First-principles data

Al₅W (space group #155), uniaxial strain ∥ [1-100]: +2.4% by OFR2 => DOS within ~0.2 eV of EF 0.257 states/eV per atom, total energy per atom referenced to zero strain 4.744 meV atom⁻¹, σ (uniaxial, tension positive) 4.241 GPa
TiSc₄O₄ (space group #87) by PBEsol => DOS within ~0.2 eV of EF 0.602 states/eV per atom, modulus of rigidity (Hill average) 87.64 GPa, polycrystalline Young's modulus (Hill) 224.8 GPa, C11 288.4 GPa, C12 120.9 GPa, C13 113.2 GPa
AuTa₂ (space group #140), using the Zr₂Au cell parameters by HSE06 => DOS within ~0.2 eV of EF 0.711 states/eV per atom
In₃AsSb₂ (space group #156) by HSE06 => DOS within ~0.2 eV of EF 0.019 states/eV per atom
Hg2SeTe (space group Pmmn), on the lattice of Sn2SeTe by PBEsol (remark: doubtful) => DOS within ~0.2 eV of EF 0.621 states/eV per atom
SnCu₄Au (space group #216) by AM05+SOC => DOS within ~0.2 eV of EF 0.355 states/eV per atom
Ti₄CAs₂N (space group #164), using the Ti₄CSb₂N cell parameters by LDA => DOS within ~0.2 eV of EF 0.607 states/eV per atom
CuPt₃ (space group #139) by LDA => DOS within ~0.2 eV of EF 1.264 states/eV per atom, average vF 2.581 10⁵ m/s
ordered GaSb₀.₇₅P₀.₂₅ (space group #215), uniaxial strain ∥ [111]: -4.5% by PBEsol => DOS within ~0.2 eV of EF 0.043 states/eV per atom, total energy per atom referenced to zero strain 17.22 meV atom⁻¹, σ (uniaxial, tension positive) -4.623 GPa
NiSbSe (space group #31), using the CuSbSe cell parameters by r²SCAN+rVV10 => DOS within ~0.2 eV of EF 0.625 states/eV per atom
D019 Ti3Sn (space group P63/mmc) by TM => DOS within ~0.2 eV of EF 1.082 states/eV per atom
fluorite-type CuAl₂ by r²SCAN => DOS within ~0.2 eV of EF 0.269 states/eV per atom, average vF 11.81 10⁵ m/s, modulus of rigidity (Hill average) 63.91 GPa, polycrystalline Young's modulus (Hill) 159.8 GPa, ΔE relative to I4/mcm -46.14 meV atom⁻¹, ν_VRH 0.250 [experimental value: CuAl2 (I4/mcm): shear modulus = 41.4 GPa (4.2 K, ultrasonic pulse-echo), Poisson's ratio = 0.34; CuAl2 (theta phase, I4/mcm): Young's modulus = 109.9 GPa (4.2 K, pulse-echo-overlap ultrasound)]
InZr₂N (space group #194), +1.5% (0001) biaxial strain, out-of-plane dimension fixed by HSE06 => DOS within ~0.2 eV of EF 0.346 states/eV per atom, total energy per atom referenced to zero strain 7.623 meV atom⁻¹, mean in-plane stress (negative in compression) 4.711 GPa
AlNiCrTi (space group #216) by WC => DOS within ~0.2 eV of EF 1.764 states/eV per atom, average vF 1.324 10⁵ m/s, spin polarization near the Fermi level -64.77 %, highest spin magnetic moment among all atomic sites 1.387 Bohr magnetons
Ni₄Pt (space group #87), uniaxially strained by -4.5% along [110], zero transverse strain by r²SCAN => DOS within ~0.2 eV of EF 1.114 states/eV per atom, spin polarization near the Fermi level -72.80 %, highest spin magnetic moment among all atomic sites 0.814 Bohr magnetons, total energy per atom referenced to zero strain 29.04 meV atom⁻¹, σ (uniaxial, tension positive) -19.08 GPa
TiHf₃CN₂ (space group #107) by optB88-vdW => DOS within ~0.2 eV of EF 0.516 states/eV per atom